First-principles data

Compound & Space group & System & Functional & Cell volume per atom [Å^3/atom] & experimental value \\
\hline
orthorhombic NiAg₂Al₅ & Pmm2, No. 25 & +1.2% (001) biaxial strain & PBEsol & 15.4 & - \\
NbIr3 & Pm-3m & - & PET-OMat-S (machine-learned potential) & 15.2 & volume = 14.72 Å³/atom (diffraction) \\